DFT results

1. Tl3TaTe4 (Pnma): r2SCAN+rVV10 rigidity modulus 6 GPa, modulus of elasticity 17 GPa
2. RbSr6InNb16O32 (Pm): r²SCAN E_form -2.8 eV atom⁻¹
3. Ba5Ge3 (P4/ncc): PBEsol theoretical density 5.21 g/cm^3, ΔE vs. competing phases 18 meV atom⁻¹, DOS at the Fermi level 0.39 per eV per atom
4. NaTi2O3 (P-3m1): r²SCAN atomic volume 10 Å³ per atom
5. Mg5Al2Te4Se4 (I-4m2): HSE06 calculated E_gap 2.8 eV
6. calcium titanium oxide (R3c): HSE06 calculated E_gap 4.4 eV [experiment: CaTiO3 (orthorhombic perovskite, Pnma): band gap 3.5 eV]
7. Ta6NiOs(321) surface (Pm-3), nonmagnetic calculation: r²SCAN WF 4.0 eV
8. Pb2Sb3O9Br (R-3): HSE06+D3 E_form -1.4 eV atom⁻¹
9. niobium sesquioxide(110) surface (P4/mmm): r²SCAN WF 3.9 eV
10. Zr2Sn(103) surface (Pnma): r²SCAN γ_surf 1.6 J m⁻²
11. BaCaTiO4 (P21/c): r²SCAN atomic volume 16 Å³ per atom
12. Hf2Re (Cmcm): r²SCAN atomic volume 19 Å³ per atom
13. Ta4Rh9Pt7 (P4/mmm): r²SCAN (remark: the magnetic order is undecided) magnetic moment 0.0 μ_B/atom
14. Nb5As2Se2(10-1) surface (C2/m): RPBE E_ads(C) from RPBE 2.95 eV, E_ads(O) from RPBE -0.81 eV, DFT-RPBE ΔΔE_ads(C − O) 3.75 eV
15. Mg4Hf2C (P-3m1): r²SCAN E_form -0.3 eV atom⁻¹
16. Pt2Cu(0001) surface (P-3m1): r²SCAN γ_surf 1.1 J m⁻²
17. Sb2SiO5 (Cmc21): HSE06 atomic volume 14 Å³ per atom
18. RbBa4Nb13O22 (I4mm): r²SCAN bulk modulus 159 GPa
19. defect chalcopyrite cadmium gallium selenide: r2SCAN+rVV10 bulk modulus 41 GPa [experiment: bulk modulus 41.5 GPa (experimental value quoted from Grzechnik et al.)]
20. Ir3Ge7(211) surface (Im-3m): r²SCAN γ_surf 0.9 J m⁻²
21. Zr2Ru3OsSi2(0001) surface (R3m): r²SCAN (remark: may be polar) γ_surf 2.6 J m⁻²
22. Na4RhH4F (I4/m): r²SCAN theoretical density 2.56 g/cm^3, cohesive energy 2.67 eV atom⁻¹
23. B2 rhodium aluminide (Pm-3m): r²SCAN current spin polarisation (positive for majority spin) 0.00 %, smallest unscreened plasma frequency for any polarisation direction 5.06 eV, highest Drude plasma frequency along any direction 5.06 eV, resistivity–MFP product 17.2 10⁻¹⁶ Ω m², ρ0λ along the optimal transport axis 17.2 10⁻¹⁶ Ω m², resistivity–mean free path product along the least favorable axis 17.2 10⁻¹⁶ Ω m²
24. WPN (P63mc): HSE06 calculated E_gap 1.6 eV
25. Mg9W12(OH)2S24I4Cl12 (P3): r²SCAN E_form -1.3 eV atom⁻¹
26. TiMnCo2Sb2 (I-42d): r²SCAN theoretical density 7.67 g/cm^3, ΔE vs. competing phases 50 meV atom⁻¹, cohesive energy 4.12 eV atom⁻¹, DOS at the Fermi level 0.47 per eV per atom
27. YScIr2 (Fm-3m): r²SCAN theoretical density 11.77 g/cm^3, ΔE vs. competing phases 61 meV atom⁻¹, cohesive energy 6.53 eV atom⁻¹, DOS at the Fermi level 0.32 per eV per atom
28. La4Re6O19 (I23), (110) surface, another cut: r2SCAN+rVV10 γ_surf 1.6 J m⁻²
29. Al3SbTe3 (Pc): r2SCAN+rVV10 atomic volume 31 Å³ per atom
30. Rb2ZnSnO4(110) surface (C2221): r²SCAN IP 4.7 eV
31. Rb2PdTeO5 (Cmcm): r²SCAN theoretical density 5.73 g/cm^3, ΔE vs. competing phases 1 meV atom⁻¹, cohesive energy 3.76 eV atom⁻¹
32. Ta11Ru6Hg2 (P4/nmm): PBEsol theoretical density 15.62 g/cm^3, ΔE vs. competing phases 34 meV atom⁻¹, DOS at the Fermi level 0.69 per eV per atom